Calculated properties

As measured, unstrained Al1 Co2 Fe1 (Fm-3m) has a saturation moment per atom of 1.24 μB (bulk).
Task: estimate the optB88-vdW result for Al1 Co2 Fe1 (Fm-3m, cubic) (+0.75% uniaxial strain along [111]).
Answer: magnetic moment 1.2 μB per atom

As measured, unstrained Mn1 P1 Pd5 (anti-CeCoIn5-type tetragonal, P4/mmm) has a saturation moment per atom of 0.5714 μB (powder, 2 K, isothermal magnetization).
Q: What does HSE give for Mn1 P1 Pd5 (P4/mmm, tetragonal) (on the lattice of MnNi5P)?
A: The magnetic moment is 0.6 μB per atom.

Q: What does HSE give for TiRuNiAl (F-43m) (on the lattice of TiFeNiAl)?
A: The magnetic moment is 0.2 μB per atom.

In experiments on ScCo2Sn (Fm-3m) at ambient pressure, the saturation moment per atom is 0.255 μB (at 4.2 or 5 K).
Task: estimate the HSE result for Heusler ScCo2Sn (at 5 GPa).
Answer: magnetic moment 0.7 μB per atom

Task: estimate the GGA-PBEsol result for Hf5VPd4 (Cmmm).
Answer: magnetic moment 0.1 μB per atom

Q: What does HSE give for C1 Ga2 Mn2 Y1 (P4/mmm, tetragonal) (-3% uniaxial strain along [100], other dimensions held)?
A: The magnetic moment is 0.9 μB per atom.

Task: estimate the GGA-PBEsol result for Co1 Li2 O2 S2 Sr2 (I4/mmm, tetragonal) (+1.5% uniaxial strain along [001]).
Answer: magnetic moment 0.2 μB per atom

Q: What does SCAN give for cobalt metaborate (C2/c, monoclinic) (remark: not the ground state)?
A: The magnetic moment is 0.4 μB per atom.

Q: What does HSE12s give for Co1 Fe1 Rh1 Si1 (F-43m, cubic) (-1% uniaxial strain along [001])?
A: The magnetic moment is 1.5 μB per atom.

Q: What does HISS give for molybdenum disulphide (R-3m, rhombohedral) (on the lattice of HfS2)?
A: The magnetic moment is 0.7 μB per atom.

Q: What does LDA give for Co3 Ga4 Ge4 Ni1 (I-42m, tetragonal) (remark: not the ground state)?
A: The magnetic moment is 0.1 μB per atom.

Task: estimate the LDA result for F6 Pb1 Rh1 (R-3, rhombohedral).
Answer: magnetic moment 0.1 μB per atom

Q: What does r²SCAN give for Au1 Bi2 O6 Ru1 (R3, rhombohedral)?
A: The magnetic moment is 0.3 μB per atom.

Task: estimate the WC result for gamma′-tetranickel nitride.
Answer: magnetic moment 0.3 μB per atom

Q: What does HSE12 give for NiCo2Sn2 (P-6m2) (remark: not the ground state)?
A: The magnetic moment is 0.8 μB per atom.

Task: estimate the LDA result for Co1 Nb3 (Pm-3n, cubic) (on the lattice of Nb3Rh).
Answer: magnetic moment 0.0 μB per atom